DFT (LDA) run on PtZrS4 [P-1] (remark: doubtful: it includes the strain energy of another functional's geometry) finished: enthalpy of formation = -1.14 eV atom⁻¹
DFT-PBEsol run on nickel chromate [Cmcm], under uniaxial strain of +1% in the [100] direction, other dimensions fixed finished: net spin moment = 0.33 μ_B/atom
PBE+U run on FeIn3Li4O8 [C2/m] finished: atomic volume = 10.9 Å³ per atom
SevenNet-0 (machine-learned potential) run on CsTaTe3 [P63/mmc] (remark: without LO-TO splitting) finished: ω_max(Γ) = 114 1/cm
DFT-PBE run on ordered Mg0.75Zn0.25O [Pm-3m] finished: arithmetic mean of the Voigt and Reuss shear moduli = 101.8 GPa, Young's modulus (Voigt–Reuss–Hill average) = 250.4 GPa, total energy with respect to the P4/mmm structure = -1.91 meV atom⁻¹, Poisson's ratio νH in the Hill approximation = 0.229, vL (polycrystal) = 8.219 km/s
PBE+D3 run on SnCuO2 [P4mm], uniaxially strained by +3% along [100] finished: near-Fermi-level density of states (DOS, window half-width ≈ 0.2 eV) = 0.467 states/eV per atom, mean Fermi speed = 3.243 10⁵ m/s
DFT (LDA) run on CdHg2Zn5S8 [Pm] finished: me* = 0.12 mₑ
DFT-PBEsol run on A15 AuTi3, (001)-plane biaxial strain: +0.8% finished: atomic volume = 16.1 Å³ per atom; vs lab value: unstrained AuTi3 (Pm-3n): volume = 16.54 Å³/atom (diffraction)
DFT (r2SCAN) run on VZn2AsO7 [C2/m], C2/m site ordering, fraction of unlike pairs = 100% (remark: doubtful: it includes the strain energy of another functional's geometry) finished: ΔE relative to the Cm configuration = 5.379 meV atom⁻¹
PBE+D3(BJ) run on Ti2SiTe6 [C2/m] finished: length of lattice vector a = 20.14 Å, lattice parameter b = 3.627 Å, lattice parameter c = 6.311 Å, crystal density = 6.410 g/cm^3, average nearest-neighbour interatomic distance = 2.721 Å, conventional unit cell angle β = 91.86 deg
GW (G₀W₀@LDA) run on matlockite (PbFCl), (001)-plane biaxial strain: -2.25% finished: calculated minimum direct band gap = 5.521 eV; vs lab value: unstrained PbFCl (P4/nmm): band gap = 5.2 eV (single crystal, reflection spectroscopy)
DFT-PBEsol run on Ba2Zr6BCl17 [I4/m], -1.2% biaxial strain in the (110) plane (remark: doubtful) finished: harmonic average of the effective mass of holes over crystal directions = 1.798 mₑ
PET-OMAD-S (machine-learned potential) run on CuAu-type copper indium sulfide finished: bulk modulus B0 = 73 GPa; vs lab value: CuInS2 (I-42d): bulk modulus = 75 GPa
DFT (r2SCAN) run on ordered RuGe0.25Si0.75 [R3], (0001)-plane biaxial strain: -3% finished: out-of-plane strain normal to (0001) = 2.088 %
PBE+D3(BJ) run on bismuth sulfide [R-3m], uniaxially strained by +2% along [11-20] finished: atomic volume = 25.6 Å³ per atom; vs lab value: unstrained Bi2S3 (Pnma): volume = 25.36 Å³/atom (diffraction)
DFT-PBEsol run on ordered Mn2Ga0.5Al0.5B2 [Cmmm], (010)-plane biaxial strain: +2% finished: near-Fermi-level density of states (DOS, window half-width ≈ 0.2 eV) = 0.639 states/eV per atom, electron spin polarization in an energy window around EF = 45.37 %, largest atomic spin magnetic moment = 0.391 μB, mean in-plane normal stress in the tension-positive convention = 7.774 GPa
MACE-MPA-0 (machine-learned potential) run on V4HfN5 [Immm] (remark: without LO-TO splitting) finished: ω_max(Γ) = 576 1/cm
GFN1-xTB (tight binding) run on beta-silicon nitride, P = 4 GPa finished: atomic volume = 11.1 Å³ per atom; vs lab value: Si3N4 (P63/m) at ambient pressure: volume = 10.39 Å³/atom (200 K, diffraction)
GFN1-xTB (tight binding) run on SnSi6Ge7 [C2], (100)-plane biaxial strain: -0.5% finished: E(ε) − E(0) = 0.452 meV atom⁻¹, mean in-plane normal stress in the tension-positive convention = -0.610 GPa
SevenNet-0 (machine-learned potential) run on W2Hf2S7Se [Pm] (remark: doubtful: it includes the strain energy of another functional's geometry) finished: enthalpy of formation = -1.04 eV atom⁻¹
DFT-PBEsol run on VNbO4 [I-4m2] finished: net spin moment = 0.30 μ_B/atom
PET-OMAD-S (machine-learned potential) run on Nb4HfN5 [I4/m] finished: arithmetic mean of the Voigt and Reuss shear moduli = 142.3 GPa, Young's modulus (Voigt–Reuss–Hill average) = 365.6 GPa, C11 = 519.0 GPa, C12 = 158.4 GPa, C13 = 131.3 GPa, C33 = 674.8 GPa
DFT (LDA) run on Mg5CdTe6 [C2], under uniaxial strain of +2% in the [010] direction, other dimensions fixed finished: average nearest-neighbour interatomic distance = 2.870 Å, shortest center-to-vertex distance in the Cd coordination polyhedron = 2.803 Å, longest Cd–neighbour distance in the first coordination sphere = 2.807 Å
DFT-PBEsol run on Ag2NaBr2I [P3m1] finished: enthalpy of formation = -0.74 eV atom⁻¹